DFT results

Q: What does GW (G₀W₀@r²SCAN) give for Hg2Zn5S6Se (Imm2)?
A: The calculated band gap E_g is 1.31 eV.

Task: estimate the GW (G₀W₀@r²SCAN) result for AlB2P2As (I-4m2).
Answer: calculated band gap E_g 1.42 eV

Q: What does DD-r²SCANH give for TlRb2NaF6 (R-3) ((0001) in-plane biaxial strain of -1.5%)?
A: The calculated band gap E_g is 9.01 eV.

Task: estimate the r2SCAN meta-GGA result for BiSc2S4 (C2/m).
Answer: calculated band gap E_g 0.00 eV

Task: estimate the rVV10 result for Ag3CuBr4Cl4 (C2/m).
Answer: calculated band gap E_g 0.00 eV

Task: estimate the HSE12s result for PbZnF6 (R-3).
Answer: calculated band gap E_g 4.56 eV

Task: estimate the HSE06 hybrid DFT result for ZrHf3C2S2 (P3m1).
Answer: calculated band gap E_g 0.00 eV

Task: estimate the r2SCAN meta-GGA result for AgCuB2S4 (I-4) ((100) in-plane biaxial strain of -1.2%).
Answer: calculated band gap E_g 2.08 eV

Q: What does DD-RSH-CAM give for ZnAg2SiSe4 (Pmn21)?
A: The calculated band gap E_g is 1.97 eV.

Q: What does r2SCAN meta-GGA give for ZnLiCsS2 (I-4m2)?
A: The calculated band gap E_g is 3.19 eV.

Task: estimate the HSE06 hybrid DFT result for LaSrI5 (C2/c).
Answer: calculated band gap E_g 3.23 eV

Task: estimate the DFT-LDA result for CaBaSi4 (P-3m1).
Answer: calculated band gap E_g 0.00 eV

Q: What does DFT (PBEsol) give for SnPb2Mg2S5 (R3m) (-1.2% strain applied along the [0001] axis)?
A: The calculated band gap E_g is 0.29 eV.

Q: What does DD-RSH-CAM give for AlIn3As4 (P3m1) ((0001) in-plane biaxial strain of +0.75%)?
A: The calculated band gap E_g is 0.81 eV.

Task: estimate the r²SCAN0 result for SnPb7Se8 (Fm-3m).
Answer: calculated band gap E_g 1.06 eV

Task: estimate the rVV10 result for tin sesquiselenide (Sn2Se3) (C2/m).
Answer: calculated band gap E_g 0.00 eV

Task: estimate the DFT (PBEsol) result for PdHfMg (P4/nmm).
Answer: calculated band gap E_g 0.00 eV

Q: What does r²SCAN+SOC give for WNb3O8 (Pm-3m) (+1.6% strain applied along the [111] axis)?
A: The calculated band gap E_g is 0.00 eV.

Experimentally, unstrained CuScO2 (3-layer polytype, R-3m) has an optical gap of 3.88 eV (powder, UV-vis absorption spectra).
Q: What does MS0 give for delafossite CuScO2 (R-3m) (-2.4% uniaxial deformation along [1-100], cell otherwise fixed)?
A: The calculated band gap E_g is 2.33 eV.

Task: estimate the r²SCANh result for Ca3SSe2 (P-3m1).
Answer: calculated band gap E_g 3.14 eV

Q: What does vdW-DF-cx give for Hf2Se4IBr3 (P1)?
A: The calculated band gap E_g is 1.24 eV.

Experiment gives ZnGeP2 (I-42d) a band gap of 2.0 eV (single crystal, absorption edge and electroreflectance).
Task: estimate the DD-RSH-CAM result for chalcopyrite zinc germanium phosphide.
Answer: calculated band gap E_g 1.87 eV

Experimentally, CdGa2O4 (Fd-3m) has a band gap of 3.5 eV (powder, diffuse reflectance).
Task: estimate the HSE06 hybrid DFT result for cadmium gallate spinel.
Answer: calculated band gap E_g 3.42 eV

Task: estimate the HSE06 hybrid DFT result for Cu3Ru (I4/mmm).
Answer: calculated band gap E_g 0.00 eV